At the HSE06 with spin-orbit coupling level, Tl2Se2S [Cmc21] shows a calculated band gap of 0.74 eV.
At the at 0 K, r2SCAN level, CsZn2AsTe [I4mm] shows a max. clamped EO coefficient r_ij of 2.08 pm/V, a largest product of refractive index cubed and clamped Pockels coefficient of 27.3 pm/V and a highest ratio of constant-strain n³r to relative permittivity along the field of 2.77 pm/V.
At the r2SCAN+rVV10 level, potassium bismuth sulfide (KBiS2) [P4122] shows a volume per atom of 28.7 A^3/atom. As measured, KBiS2 (R-3m) has a volume of 27.18 Å³/atom (293 K, diffraction).
At the r²SCAN level, ScNbN2 [R3m] shows a volumetric mass density of 6.28 g/cc and an energy of cohesion of 6.76 eV atom⁻¹.
At the LDA level, Y2SI2 [P-3m1] shows a volumetric mass density of 5.54 g/cc and a N(E_F) of 0.28 per eV per atom.
According to PBEsol, Li6SiSb [P4/mmm] has an ω_ln of 22.9 meV and a λ⟨ω²⟩ of 321 meV².
According to PBEsol+DMFT at 600 K, paramagnetic, vanadium(III) oxybromide (VOBr) [P4/mmm] (double counting: following, kelvin: 600) has a band gap of the paramagnetic state from DMFT of 0.0 eV, a largest dynamically screened local magnetic moment along a single axis in the paramagnetic phase (DMFT) of 1.8 μB and a largest instantaneous local magnetic moment along one axis from DMFT of 2.22 μB.
At the rev-vdW-DF2 level, Ge2ICl7 [R3] shows a volume per atom of 33.0 A^3/atom.
At the r2SCAN+rVV10 level, InGeI5 [P4/n] shows a volumetric mass density of 4.82 g/cc and an energy of cohesion of 2.44 eV atom⁻¹.
At the r²SCAN level, uranyl metavanadate (UV2O8) [Pmmn] shows a volumetric mass density of 5.48 g/cc, a ΔE vs. competing phases of 68 meV/atom and an energy of cohesion of 6.13 eV atom⁻¹. In experiments on UV2O8 (orthorhombic, Pnma), the density is 4.43 g/cm³ (experimental density).
At the AMSET in r2SCAN with spin-orbit coupling level, Pt2TeBr2 [I-4m2] (temperature: 300, carriers: electrons, doping: 19) shows an AMSET-predicted Seebeck coefficient α at room temperature for 10¹⁹ cm⁻³ electron doping of -291 uV/K.
At the r²SCAN level, PtBeSi [I-42d] shows a volumetric mass density of 9.10 g/cc, an energy of cohesion of 5.24 eV atom⁻¹ and a N(E_F) of 0.283 per eV per atom.
At the r²SCAN level, Li2MgSiS4 [Pna21] shows a volumetric mass density of 1.98 g/cc, a ΔE vs. competing phases of -8 meV/atom and an energy of cohesion of 4.01 eV atom⁻¹.
At the r²SCAN level, RbAgTa2O6 [R3m] shows a volume per atom of 12.8 A^3/atom.
At the r²SCAN level, lead(II) oxide (PbO) [Pbcm] shows an electron band mass of 0.46 mₑ.
At the LDA level, BaLaSi4 [I-4m2] shows a volumetric mass density of 4.85 g/cc and a N(E_F) of 0.41 per eV per atom.
At the r2SCAN+rVV10 level, La2Si4CN6 [Pnma] shows an E_f of -1.42 eV atom⁻¹.
According to HSE06, SmSF [P4/nmm] (remark: 4f levels left out) has a calculated minimum direct band gap of 2.06 eV. In the lab, SmSF (P4/nmm) shows a band gap of 2.53 eV (optical absorption edge).
At the r²SCAN level, α-ZrNI [Pmmn] shows an electron density-of-states effective mass of 1.25 mₑ, an electron effective mass along the lightest direction (r2SCAN) of 0.31 mₑ, an energy separation to the next conduction band at the CBM of 1.80 eV, a valence-band DOS effective mass of 0.70 mₑ, a hole effective mass in the lightest direction of 0.19 mₑ and a hole effective mass in the heaviest direction of 1.76 mₑ.
According to r²SCAN, GeWN2S [P3m1] has a calculated minimum direct band gap of 2.11 eV.
At the HSE06 level, Cu2MgSiSe4 [I-4] shows a magnetization M of 0.00 μ_B/atom.
At the r2SCAN+D4, averaged at 300 K level, WMo2Se6 [P-6m2] shows a ⟨m_h*⟩ of 0.98 mₑ.
At the G₀W₀@r2SCAN (with r2SCAN's spin-orbit coupling added) level, Ca3SbAs [R-3] shows a calculated E_g^dir (G0W0+SOC) of 2.18 eV and a calculated E_g,dir − E_g (G0W0+SOC) of 0.04 eV.
At the HSE06+D3 level, HgHCO2 [C2/m] shows a magnetization M of 0.00 μ_B/atom.